Computed values

## orthorhombic LaInO3
DFT (PBEsol) results
formation energy: -2.62 eV per atom

## Cu3In2AlO6 (C2/m), neutral In vacancy, 36-atom cell
DFT (r2SCAN) results
total spin moment per cell: 3 Bohr magnetons
largest local spin magnetic moment μ_spin: 0.292 Bohr magnetons

## t-ZrO2
hybrid DFT (HSE06) results
theoretical band gap: 5.70 eV
experiment: band gap 5.8 eV (tetragonal)

## monoclinic ordered Si0.5Ge0.5 (Cm), neutral silicon antisite on the germanium site (site 3 of 5), supercell of 30 atoms
HSE06@PBE results
theoretical max. energy gap near E_F: 1.239 eV
theoretical HOMO-LUMO energy gap ΔE_HL: 1.239 eV
experiment: Si0.5Ge0.5 (alloy, amorphous): optical gap 1.45 eV (film, hydrogenated a-Si,Ge:H, about 50 at.% Ge, glow discharge, Tauc plot)

## FeO (P42/mmc)
DFT-LDA results
remark: not the ground state
magnetic moment: 1.17 μ_B/atom

## (010) monoclinic GeC5Si2 surface (Cm), 6.0 Å slab
DFT (r2SCAN) results
theoretical band gap: 0.58 eV

## orthorhombic Sb2S3 (Pnma), isolated sheet, layer count 1
DFT-LDA results
cleavage energy: 0.48 J m⁻²

## trirutile MgTa2O6, substitutional hafnium impurity at the tantalum site, site fraction 1/8
DFT (PBEsol) results
theoretical max. energy gap near E_F: 3.076 eV
theoretical HOMO-LUMO energy gap ΔE_HL: 0.000 eV
experiment: undoped MgTa2O6 (P42/mnm): band gap 4.28 eV (absorption edge in optical transmission)

## rhombohedral Y2Sc2AlN5 (R3m)
DFT-LDA results
remark: doubtful: it includes the strain energy of another functional's geometry
formation energy: -2.03 eV per atom

## Cs2CaHgF6 (Fm-3m)
DFT (PBE) results
volume per atom: 19.8 Å^3/atom

## (010) orthorhombic ordered Hf0.5Ti1.5N surface (Amm2), 3.5 Å slab
rev-vdW-DF2 results
theoretical band gap: 0.00 eV

## HfTaS2Te2 (P2/m)
PBE+D3(BJ) results
formation energy: -0.95 eV per atom

## rhombohedral ZnSiSb2 (R3m), substitutional aluminum impurity at the silicon site, site fraction 1/13
PET-MAD-S 1.6 (machine-learned potential) results
ΔE_sub: -0.99 eV

## (11-20) trigonal Ge5Si2C surface (P3m1), 3.8 Å slab
DFT (PBEsol) results
ionization energy: 4.96 eV

## (010) cotunnite-type BaF2 surface, 6.2 Å slab
DFT (PBE) results
E_surf: 0.46 J m⁻²
experiment: BaF2 (Fm-3m): surface energy 0.28 J/m² (single crystal, solid-vapour)

## trigonal PtPBr (P3m1), neutral bromine antisite on the platinum site, supercell of 27 atoms
DFT (r2SCAN) results
remark: doubtful: the average over energy may be far from the value at the Fermi level itself, and can even change the other way
average DOS within approximately ±0.4 eV of the Fermi level: 0.136 states/eV per atom